First-principles data

With optB86b-vdW, we obtain for face-centered cubic Au (under uniaxial strain of +1.5% in the [111] direction, other dimensions fixed) a resistivity times mean free path, ρλ (in the basal plane) of 8.524 10⁻¹⁶ Ω m², a resistivity times mean free path, ρλ (along c) of 8.611 10⁻¹⁶ Ω m², an energy relative to the unstrained cell of 1.566 meV/atom and a uniaxial stress, positive in tension of 2.313 GPa. Calculations on V7Ge [Pm-3] with MACE-MPA-0 (machine-learned potential) yield a volume of 13.3 Å³/atom. With HISS, we obtain for Ta5Sn [Cmmm] a computed band gap of 0.00 eV. Calculations on TaW [Cmmm] with DFT (PBEsol) yield a bulk modulus of 263 GPa. Calculations on Sc3Ga2Al2N7 [R-3m] with PET-OMat-S (machine-learned potential) yield a bulk modulus of 211 GPa. With GW (G0W0 from r2SCAN), we obtain for LiScAuAl [F-43m] (lattice parameters set to LiScAuGa values) a computed band gap of 0.68 eV. Calculations on GaWCN [P3m1] with DFT (PBEsol) yield a volume of 12.1 Å³/atom. Calculations on TaMo2W3 [P4/mmm] with DFT (r2SCAN) yield a resistivity times mean free path, ρλ (along c) of 9.106 10⁻¹⁶ Ω m². With PBEsol+DMFT, we obtain for ZrNbAl4 [F-43m] ((001) in-plane biaxial strain of -0.5%) a largest lasting moment of a d shell in the paramagnet of 0.100 μB, a largest instantaneous moment of a d shell of 1.743 μB and a mass enhancement of the quasiparticles of 1.043. Calculations on Nb5V [Cmmm] with MACE-MPA-0 (machine-learned potential) yield a volume of 17.5 Å³/atom. With HLE17, we obtain for Cu2NiSiO4 [P2/m] (under uniaxial strain of +1.6% in the [001] direction, other dimensions fixed) a net magnetic moment of 0.25 μB/atom. Calculations on MnPtNi2N [P4/mmm] with DFT (LDA) yield a density of states within about 0.4 eV of the Fermi level of 1.032 states/eV per atom and a largest spin moment on one atom of 2.609 μB. Calculations on Nb3Pd [Pm-3n] with DFT (r2SCAN) yield a formation energy of -0.17 eV/atom. Calculations on VNO [I4_1md] with r2SCAN+rVV10 yield a mean electron effective mass of 0.46 m_e. Calculations on LaNi2Ga [R-3m] with MACE-MPA-0 (machine-learned potential) yield a bulk modulus of 84 GPa. Experiment gives VIr (P4/mmm) a volume of 13.79 Å³/atom (diffraction). Calculations on L10 VIr with PET-OMat-S (machine-learned potential) yield a volume of 13.9 Å³/atom. With PET-OMat-S (machine-learned potential), we obtain for Zr2Ni2GaSb [I-42d] a shear modulus (Hill average) of 70.50 GPa, a Young's modulus (Hill average) of 177.2 GPa, an elastic constant C11 of 235.6 GPa, an elastic constant C12 of 67.00 GPa, an elastic constant C13 of 64.56 GPa and an elastic constant C33 of 228.7 GPa. Calculations on Zr2CSb [P6_3/mmc] with SCAN (remark: doubtful: it includes the strain energy of another functional's geometry) yield a formation energy of -0.93 eV/atom. With DFT (PBEsol), we obtain for Mg2Pd2Al [C2/m] a volume of 17.2 Å³/atom. Calculations on Ag2In2SeS3 [C2] ((001) in-plane biaxial strain of +0.5%) with hybrid DFT (HSE06) yield a computed band gap of 1.37 eV. Calculations on Ru2Ga3 [I4/mmm] with MACE-MPA-0 (machine-learned potential) yield a bulk modulus of 175 GPa. With DFT (PBEsol), we obtain for chalcopyrite MgSiAs2 [I-42d] (+3% (001) biaxial strain, out-of-plane dimension fixed) a lowest optical phonon at the zone centre (negative if imaginary) of 80.01 cm⁻¹. Calculations on Co3NiMn4 [Im-3m] with DFT (r2SCAN) yield a density of states within about 0.2 eV of the Fermi level of 0.625 states/eV per atom, a spin polarisation near the Fermi level of 81.50 % and a largest spin moment on one atom of 3.289 μB. With PET-OMat-S (machine-learned potential), we obtain for FeSi2 [Fm-3m] (+3.6% (001) biaxial strain, out-of-plane dimension fixed) a lowest optical phonon at the zone centre (negative if imaginary) of 248.5 cm⁻¹. With optB86b-vdW, we obtain for Mg2Zn3S5 [I-4m2] (remark: doubtful: it includes the strain energy of another functional's geometry) a formation energy of -1.16 eV/atom. With DFT (r2SCAN), we obtain for Co2FeGa [P4/mmm] a lattice constant a of 3.988 Å, a lattice constant c of 2.886 Å, a density of 8.808 g/cm³, a mean distance to the nearest neighbour of 2.461 Å and a mean distance from Co to its 8 nearest neighbours of 2.461 Å. With hybrid DFT (HSE06), we obtain for Cs2TlCl3 [Immm] a lowest optical phonon at the zone centre (negative if imaginary) of -47.33 cm⁻¹. With MS1, we obtain for GaB3As3Bi [P3m1] a computed band gap of 0.23 eV. Calculations on GeN3Cl [P2_1/m] (lattice parameters set to PbN3Cl values) with DFT (PBEsol) yield a mean distance to the nearest neighbour of 1.636 Å and a mean distance from the Ge site to its 9 nearest neighbours of 2.850 Å. With PET-OMat-S (machine-learned potential), we obtain for La2Ni3P4 [P-4m2] a bulk modulus of 118 GPa. With DFT (PBEsol), we obtain for VSn [P2_13] a density of states within about 0.2 eV of the Fermi level of 0.706 states/eV per atom and an energy relative to the P6/mmm structure of 125.2 meV/atom. With hybrid DFT (HSE06), we obtain for NaRhSe2 [R3m] a computed smallest direct gap of 1.939 eV.